Simulation summary

Compound, Space group, Case, Method, Remark, Result, experiment
Mn3NCl3, Pm-3m, -, PBEsol, -, density of states within about 0.2 eV of the Fermi level 0.334 states/eV per atom; spin polarisation near the Fermi level 2.31 %; largest spin moment on one atom 4.035 μB, -
Ba2CoNiSe4, P4mm, -, PBEsol, -, density of states within about 0.2 eV of the Fermi level 0.600 states/eV per atom; largest spin moment on one atom 0.000 μB, -
L12 Ir3Zr, Pm-3m, (001)-plane biaxial strain: +0.5%, PW91, -, density of states within about 0.2 eV of the Fermi level 0.714 states/eV per atom; mean Fermi velocity 4.997 10⁵ m/s, -
NiAs-type SnIr, -, -, LDA, -, density of states within about 0.2 eV of the Fermi level 0.423 states/eV per atom; mean Fermi velocity 7.054 10⁵ m/s, -
NbRhCoAg, Pmmm, +3% biaxial strain in the (001) plane, PBEsol, -, "density of states within about 0.2 eV of the Fermi level 0.303 states/eV per atom; mean Fermi velocity 3.502 10⁵ m/s; energy relative to the unstrained cell 24.27 meV/atom; mean in-plane stress, positive in tension 8.837 GPa", -
Sn2Au2CuAg, Immm, (010)-plane biaxial strain: -2%, vdW-DF-cx, doubtful: it relaxed to a cell whose proportions differ from the given one's by over 8%, "density of states within about 0.2 eV of the Fermi level 0.333 states/eV per atom; energy relative to the unstrained cell 5.882 meV/atom; mean in-plane stress, positive in tension -2.400 GPa", -
Ni3Co3FeMn, P4mm, uniaxially strained by +2% along [110], PBEsol, -, "density of states within about 0.2 eV of the Fermi level 1.177 states/eV per atom; spin polarisation near the Fermi level -4.00 %; largest spin moment on one atom 2.649 μB; energy relative to the unstrained cell 3.350 meV/atom; uniaxial stress, positive in tension 5.154 GPa", -
alpha-Sn, -, at 3 GPa, LDA, doubtful, density of states within about 0.2 eV of the Fermi level 0.047 states/eV per atom, -
Al2CaSrO6, P4/mmm, -, LDA, -, density of states within about 0.2 eV of the Fermi level 0.639 states/eV per atom, -
GeSb2SeTe3, R3m, -, PBE, doubtful, density of states within about 0.2 eV of the Fermi level 0.250 states/eV per atom, -
Mn2Sb, P4/nmm, alternating spin-up and spin-down (100) planes, PBE, -, density of states within about 0.2 eV of the Fermi level 0.928 states/eV per atom; largest spin moment on one atom 2.734 μB, "Mn2Sb (P4/nmm): ordered moment 3.87 μB (single crystal, for Mn, single-crystal neutron diffraction extrapolated to 0 K)"
AlGa3N3As, P3m1, -, r2SCAN, -, density of states within about 0.2 eV of the Fermi level 0.097 states/eV per atom, -
GaIn2Sb3, P3m1, (0001)-plane biaxial strain: +2%, LDA, doubtful, density of states within about 0.2 eV of the Fermi level 0.041 states/eV per atom, -
Bi-IV, -, (001)-plane biaxial strain: -1.6%, PBE, -, density of states within about 0.2 eV of the Fermi level 0.568 states/eV per atom, -
Sn2GeSi, Pmm2, "uniaxial [001] strain of +1%, laterally clamped", LDA, doubtful, density of states within about 0.2 eV of the Fermi level 0.092 states/eV per atom, -
Ti4C3N, R-3m, "biaxially strained by -3% in the (0001) plane, cell otherwise fixed", PBE, -, "density of states within about 0.2 eV of the Fermi level 0.224 states/eV per atom; energy relative to the unstrained cell 39.06 meV/atom; mean in-plane stress, positive in tension -21.90 GPa", -
Al3Ti, Pmm2, -, PBEsol, -, density of states within about 0.2 eV of the Fermi level 0.664 states/eV per atom; mean Fermi velocity 4.475 10⁵ m/s; energy relative to the C2/m structure -90.08 meV/atom, -
PdPt3Si4, Pm, (100)-plane biaxial strain: +3.6%, PBE, -, "density of states within about 0.2 eV of the Fermi level 0.304 states/eV per atom; energy relative to the unstrained cell 32.25 meV/atom; mean in-plane stress, positive in tension 8.537 GPa", -
Al4NiPt2Co, Pm, lattice fixed to that of CoPt2NiSi4, revPBE, -, density of states within about 0.2 eV of the Fermi level 0.493 states/eV per atom, -
MoAs, I41md, -, PBE, -, density of states within about 0.2 eV of the Fermi level 0.676 states/eV per atom; mean Fermi velocity 3.642 10⁵ m/s, -
ReWS4, P-6m2, -, LDA, -, density of states within about 0.2 eV of the Fermi level 0.540 states/eV per atom, -
Ti3Co3GeSi2, P-6, -, PBE, -, density of states within about 0.2 eV of the Fermi level 0.749 states/eV per atom, -
Sn2In2Ag, Fmm2, -, PBEsol, -, density of states within about 0.2 eV of the Fermi level 0.466 states/eV per atom, -
Ge2Ga2Se5, P-3m1, -, LDA, -, density of states within about 0.2 eV of the Fermi level 0.214 states/eV per atom; elastic constant C11 81.53 GPa; elastic constant C12 65.60 GPa; elastic constant C13 26.71 GPa; elastic constant C33 54.89 GPa; elastic constant C44 3.93 GPa, -